Simulation summary

We ran a study of an altermagnet's splitting in HSE06 (with r2SCAN's k-mesh correction) on Mn2OICl (I4mm) (remark: from a coarse k-mesh) and found that its mean altermagnetic spin-splitting energy calculated with the HSE06 hybrid functional is 0.483 eV.
When As1 Na1 O5 Si1 (C2/c, #15) is calculated with r2SCAN, the atomic volume is 10.2 Å³/atom.
When O11 Ti9 (P1, #1) is calculated with r2SCAN+U, the net magnetization is 0.10 μB/atom.
We ran r2SCAN on Sr2OsIr3 (P63/mmc) and found that its atomic volume is 18.9 Å³/atom.
We ran r2SCAN on Ir1 K1 Li6 O6 (R-3m, #166) and found that its density is 4.48 g/cm3, its signed distance to the hull of all other phases (positive above) is -2 meV per atom and its cohesive energy E<sub>c</sub> is 4.22 eV per atom.
When Cs2SeBr6 (P-3m1) is calculated with G0W0 from r2SCAN (with r2SCAN's spin-orbit coupling added), the calculated direct bandgap E<sub>g</sub>,dir (G0W0 with SOC) is 3.59 eV and the calculated E<sub>g</sub>,dir − E<sub>g</sub> (G0W0+SOC) is 0.21 eV.
When C4 Fe1 Lu2 (Ibam, #72) is calculated with r2SCAN, the density is 8.96 g/cm3, the signed distance to the hull of all other phases (positive above) is 5 meV per atom, the cohesive energy E<sub>c</sub> is 6.60 eV per atom and the density of states at the Fermi energy is 0.06 per eV per atom.
When Ba(NH2)2 (C2/m) is calculated with DD-RSH-CAM with spin-orbit coupling, the calculated minimum direct energy gap less the fundamental gap with the dielectric-dependent range-separated hybrid DD-RSH-CAM is 0.03 eV.
When K2CuPtCl6 (P21) is calculated with r2SCAN+rVV10, the E<sub>f</sub> is -1.34 eV per atom.
When EuPdSi (P213) is calculated with r2SCAN, the atomic volume is 22.1 Å³/atom.
When Cr1 F6 Rb2 (Fm-3m, #225) is calculated with r2SCAN+U, the density is 3.66 g/cm3.
We ran r2SCAN on N2 Ta2 Tc1 (I4/mmm, #139) and found that its net magnetization is 0.00 μB/atom.
We ran PBE on CsCrBr2Cl2 (C2/c) and found that its E<sub>f</sub> is -1.31 eV per atom.
We ran vdW-DF3-opt2 on Bi1 Ga1 O3 (Cm, #8) and found that its atomic volume is 13.2 Å³/atom.
We ran r2SCAN on Co1 Fe1 O6 Sr2 (P4/mmm, #123) and found that its atomic volume is 11.1 Å³/atom.
We ran PBE on CsCuS2 (Cmcm) and found that its E<sub>f</sub> is -0.59 eV per atom.
When TlFeCl4 (R3) is calculated with r2SCAN+U+rVV10, the maximum local magnetic moment is 3.97 μB, the magnetisation μ<sub>0M</sub> is 0.00 T and the energy of the lowest non-ferromagnetic order relative to the ferromagnetic state is -112 meV per magnetic atom.
When Ca1 In1 Mn1 O4 (Imma, #74) is calculated with r2SCAN+U+rVV10, the net magnetization is 0.00 μB/atom.
When B2 Ir3 La1 (P6/mmm, #191) is calculated with PBEsol, the density is 14.95 g/cm3 and the density of states at the Fermi energy is 0.35 per eV per atom.
We ran r2SCAN on lanthanum oxyselenide (La<sub>2</sub>O<sub>2</sub>Se) (P-3m1, #164) and found that its calculated minimum vertical gap between the valence and conduction bands is 2.90 eV.
When IrSi3As3 (Cm) is calculated with HSE06, the calculated minimum vertical gap between the valence and conduction bands is 2.04 eV. Experimentally, it has a smallest direct gap of 1.55 eV (powder, diffuse reflectance).
We ran r2SCAN on double perovskite La<sub>2</sub>CoFeO<sub>6</sub> (P2<sub>1</sub>/c, #14) and found that its net magnetization is 0.00 μB/atom.
We ran r2SCAN on cobalt oxide hydroxide (CoO(OH)) (Pmn2<sub>1</sub>, #31) and found that its high-frequency relative permittivity is 8.66.
When CdNiCo3O8 (R-3m) is calculated with r2SCAN+U, the Li insertion capacity is 56 mAh/g and the average Li insertion potential is 4.16 V.